According to PBEsol, Na2SnPbI6 (P4/mmm) has a lowest optical phonon at the zone centre (negative if imaginary) of -80.92 cm⁻¹.
According to PBEsol, Ba2TiVS6 (P-3m1) (under biaxial strain of +1% in the (0001) plane) has a largest spin moment on one atom of 0.242 μB.
At the r2SCAN level, PdGeAs (F-43m) shows a density of states within about 0.2 eV of the Fermi level of 0.533 states/eV per atom and a mean Fermi velocity of 7.353 10⁵ m/s.
At the r2SCAN+rVV10 level, CdI2-type PtSe2 (+2.4% (0001) biaxial strain, out-of-plane dimension fixed) (remark: doubtful: it relaxed to a cell whose proportions differ from the given one's by over 8%) shows a calculated band gap of 0.0 eV. In experiments on PtSe2 (1T, P-3m1), the band gap is 0.62 eV (film, bilayer, scanning tunneling spectroscopy).
At the r2SCAN+SOC level, Ti2SeS (Imm2) (-0.75% biaxial strain in the (100) plane) shows a mean Fermi velocity of 2.401 10⁵ m/s.
At the LDA level, CsRbAgAsCl6 (F-43m) shows a mean electron effective mass of 0.32 electron masses.
At the PBEsol level, Pd4SiGe (P-6m2) (on the lattice of Co4SiGe) shows a density of states within about 0.2 eV of the Fermi level of 0.311 states/eV per atom.
According to SevenNet-l3i5 (machine-learned potential), Sc3AlN4 (Cmmm) has a formation energy of -1.7 eV per atom.
According to LDA, V2WGe6 (C222) has a density of states within about 0.2 eV of the Fermi level of 0.479 states/eV per atom.
According to HSEsol, YGa2N3 (C2/c) has a calculated band gap of 2.7 eV.
At the Stillinger-Weber (force field) level, HgZn5S5Te (P3m1) shows a bulk modulus of 86 GPa.
According to PET-OMAD-S (machine-learned potential), Ir2GaAs (P-6m2) has a lowest optical phonon at the zone centre (negative if imaginary) of 84.99 cm⁻¹.
According to PET-OMAD-S (machine-learned potential), half-Heusler MgCuBi (F-43m) (+2.25% biaxial strain in the (110) plane, other dimensions held) has an energy relative to the unstrained cell of 8.363 meV/atom and a mean in-plane stress, positive in tension of 2.662 GPa.
According to MEAM (force field), Fe2Co3Ni3 (P4mm) has a volume of 11 Å³ per atom.
According to PBE, NbFeSb (F-43m) has a volume of 18 Å³ per atom.
At the PBE level, TiMo3N4 (P-6m2) (+1.6% uniaxial strain along [11-20]) shows a density of states within about 0.2 eV of the Fermi level of 0.455 states/eV per atom.
At the PBE+U level, double perovskite Ba2CoWO6 shows a net magnetic moment of 0.3 μB per atom. In the lab, Ba2CoWO6 (Fm-3m) shows a saturation moment per atom of 0.21 μB (in a saturating field, 1.6 K, pulsed-field magnetization).
At the HSE06@PBE level, rock-salt RbCl (Fm-3m) (external pressure of 6 GPa) shows a calculated band gap of 7.0 eV. Measurements on RbCl (Fm-3m) at ambient pressure find a band gap of 8.5 eV.
At the PBE level, SnSi4C5 (I-4m2) (+0.75% biaxial strain in the (001) plane) shows a lattice constant a of 3.212 Å, a lattice constant c of 22.58 Å, a density of 4.152 g/cm³, a mean distance to the nearest neighbour of 1.940 Å, a shortest distance from C to its first shell of neighbours of 1.906 Å and a longest distance from C to its first shell of neighbours of 2.140 Å.
According to r2SCAN, Pt2Ru2GeSi3 (Pm) (remark: doubtful) has a density of states within about 0.2 eV of the Fermi level of 0.071 states/eV per atom.
At the LDA level, TiO2-II (Pbcn) (remark: doubtful: it includes the strain energy of another functional's geometry) shows a formation energy of -3.4 eV per atom. Experimentally, TiO2 (phase not stated) has a formation enthalpy of -944.7 kJ/mol (298 K).
According to PBEsol, HfTiO4 (I-4m2) (under biaxial strain of -1.6% in the (001) plane) has a volume of 13 Å³ per atom.
According to PBEsol, Fe2PSe5 (Imma) has a density of states within about 0.4 eV of the Fermi level of 0.842 states/eV per atom.
According to GLLB-SC, RbAu3Se2 (P-3m1) has a calculated band gap of 3.6 eV.
At the PBEsol level, K4ZnAs2 (C2221) shows a calculated smallest direct gap of 0.888 eV.
According to r2SCAN, TaNb2C3 (Immm) (under biaxial strain of -2% in the (001) plane) has a volume of 11 Å³ per atom.
At the PET-OMAD-S (machine-learned potential) level, In2Ga3AsN6 (P3m1) shows a formation energy of -0.1 eV per atom.
At the GFN1-xTB (tight binding) level, InGaN2 (R3m) (-0.5% axial strain in the [0001] direction) shows an energy relative to the unstrained cell of 0.141 meV/atom and a uniaxial stress, positive in tension of -0.628 GPa.
According to MACE-MPA-0 (machine-learned potential), Fe2Co3Pt3 (Fmmm) has a lowest optical phonon at the zone centre (negative if imaginary) of 47.96 cm⁻¹.
According to LDA, Heusler MnFe2Al (Fm-3m) (remark: not the ground state) has a net magnetic moment of 0.5 μB per atom. Experimentally, it has a saturation moment per atom of 0.295 μB (spontaneous magnetisation).
According to HSE06@PBE, NaGaSi2O6 clinopyroxene (+2.25% axial strain in the [010] direction) has a calculated smallest direct gap of 5.894 eV.
According to SevenNet-0 (machine-learned potential), Mg2HfZrO6 (I4/m) has a lowest optical phonon at the zone centre (negative if imaginary) of -280.6 cm⁻¹.